AlO2H (Pmn21): calculated and measured properties

Lattice thermal conductivity at 300 K
- measured: 10.9 W/(m K) (thermal conductivity, polycrystal, 295 K, time-domain thermoreflectance)
- calculated, Boltzmann equation in PET-MAD, on a structure that the potential relaxed and DFT didn't, by the Boltzmann equation in a learned potential: 25.88 W/(m K)